Calculated properties

Sr4ZnAl (P4/mmm); r2SCAN; quadrupole coupling size (Al) 4.29 MHz; highest NQR line (Al) 1.29 MHz
Ba6AsS4 (Cmcm); r2SCAN+rVV10; electrons per atom (filled shells, Ba 5p) 6.0; band centre from the Fermi level (filled shells, Ba 5p) -14.25 eV; electrons per atom (filled shells, As 4s) 1.8; band centre from the Fermi level (filled shells, As 4s) -9.75 eV; electrons per atom (filled shells, As 4p) 4.9; band centre from the Fermi level (filled shells, As 4p) -1.79 eV
C6H5AlO6P2 (#14); r2SCAN+rVV10; volume 10.2 Å³ per atom [measured: volume = 10.54 Å³/atom (295 K, diffraction)]
CsBaAsSe4 (P21/m); r2SCAN+rVV10; energy above hull 0.0 meV/atom; cohesive energy 3.58 eV/atom; density 4.66 g/cm³